Bi2O2(TeO3) (P21) | HSE06 hybrid DFT | calculated band gap 2.8 eV; vs experiment: Bi2O2(TeO3) (Aem2): band gap = 3.21 eV
tetragonal CrSbO$_4$ (#109) | r2SCAN meta-GGA | density 6.09 g/cm³ | energy above competing phases -113 meV/atom | cohesive energy 4.85 eV/atom
orthorhombic ZnZrNb$_2$N$_4$ (#58) | r2SCAN meta-GGA | energy of formation -1.2 eV/atom
hexagonal CaIr$_3$Ge$_2$ (#191) | r2SCAN meta-GGA | density 12.24 g/cm³ | cohesive energy 5.76 eV/atom | states at Fermi level 0.403 per eV per atom
Al3V3O8 (R-3m) | r2SCAN+U | energy of formation -2.9 eV/atom
tetragonal BaRuH$_8$ (#119) | r2SCAN, harmonic | lowest optical phonon at Γ (negative if imaginary) by r2SCAN 79 cm⁻¹ | highest phonon at Γ without the LO shift by r2SCAN 2065 cm⁻¹ | lowest phonon among the waves that double the cell (negative if imaginary) by r2SCAN -21 cm⁻¹ | most imaginary phonon (negative, or 0 if there is none) by r2SCAN -21 cm⁻¹ | top of the phonon spectrum by r2SCAN 2070 cm⁻¹
tetragonal SrFeO$_4$ (#88) | r2SCAN+U+rVV10 | energy of formation -1.6 eV/atom
orthorhombic Na$_3$AlH$_4$I$_2$ (#36) | DFT (PBE) | density 1.84 g/cm³ | energy above competing phases 39 meV/atom | cohesive energy 2.39 eV/atom
orthorhombic LuMoO$_4$(OH) (#19) | r2SCAN meta-GGA | net moment 0.0 μB/atom
durangite (NaAl(AsO$_4$)F) | HSE06 hybrid DFT | calculated band gap 6.0 eV
K2MgFeH6 (Fm-3m) | r2SCAN meta-GGA | density 2.53 g/cm³ | energy above competing phases 114 meV/atom | cohesive energy 2.36 eV/atom
AgF2 (Pna21) | r2SCAN meta-GGA | calculated least direct gap 0.82 eV; vs experiment: AgF2 (alpha-AgF2, Pbca): band gap = 2.2 eV (ceramic, spectroscopic ellipsometry)
triclinic RhNbO$_4$ (#2), gap: HSE06, wavelength: 589, thickness: 500 | r2SCAN meta-GGA | calculated Kane energy of the transition across the least direct gap 0.00 eV
I2O5 (P21/c) | HSE06 hybrid DFT | calculated least direct gap 4.06 eV
orthorhombic Eu$_2$Ni$_3$Si$_5$ (#72) | DFT (PBE) | largest atomic moment 6.53 μB | magnetisation 0.00 T | size of the spin polarisation at Fermi level 0.0 % | lead of parallel spins over the best other order -14 meV per magnetic atom
Ca$_3$Fe$_2$Si$_3$O$_{12}$ garnet | r2SCAN meta-GGA | density 3.85 g/cm³ | energy above competing phases -5 meV/atom | cohesive energy 6.05 eV/atom; vs experiment: density = 3.75 g/cm³ (garnet (andradite), natural mineral, specific gravity)
tetragonal Fe$_7$Rh (#123) | r2SCAN meta-GGA | net moment 2.5 μB/atom
tetragonal BiZnO$_2$Br (#99) | r2SCAN+rVV10 | energy of formation -1.4 eV/atom
orthorhombic HoB$_2$C (#55) | DFT (PBE) | density 7.76 g/cm³ | energy above competing phases -19 meV/atom | states at Fermi level 0.21 per eV per atom
trigonal NaLaZn$_2$Ge$_2$ (#164) | r2SCAN meta-GGA | net moment 0.0 μB/atom
monoclinic TiTeSe (#11) | r2SCAN+D4 | density 5.50 g/cm³ | energy above competing phases 11 meV/atom | states at Fermi level 0.25 per eV per atom; vs experiment: TiTeSe (CdI2 type, P-3m1): density = 5.79 g/cm³ (X-ray diffraction)
hexagonal ThGe$_2$O$_6$ (#193) | HSE06 hybrid DFT | calculated band gap 6.1 eV
monoclinic ErTaO$_4$ (#13) | r2SCAN meta-GGA | energy of formation -3.6 eV/atom
Mn16O31 (Fmm2) | r2SCAN+U (remark: the magnetic order is undecided) | net moment 0.0 μB/atom
monoclinic Li$_2$CdCl$_4$ (#7) | r2SCAN+rVV10 | calculated least direct gap 4.83 eV
Sr₂MnWO₆ (I4/m) | r2SCAN+U | net moment 0.0 μB/atom
cubic FeF$_3$ (#204) | PBE+U | energy of formation -2.7 eV/atom; vs experiment: FeF3 (R-3c): formation enthalpy = -1045 kJ/mol (298 K)
Co3Fe3O6(BO3)2 (P21/m) | r2SCAN meta-GGA | net moment 0.0 μB/atom
Cs2PtAs2 (Cmcm) | DFT (PBE) | volume 34 Å³/atom
monoclinic GdTaO$_4$ (#13) | DFT (PBE) | volume 13 Å³/atom; vs experiment: volume = 12.61 Å³/atom (diffraction)
hexagonal Gd$_2$O$_3$ | r2SCAN meta-GGA | net moment 0.0 μB/atom
trigonal K$_2$NaAg$_3$(CN)$_6$ (#162) | r2SCAN meta-GGA | volume 20 Å³/atom; vs experiment: volume = 20.51 Å³/atom (diffraction)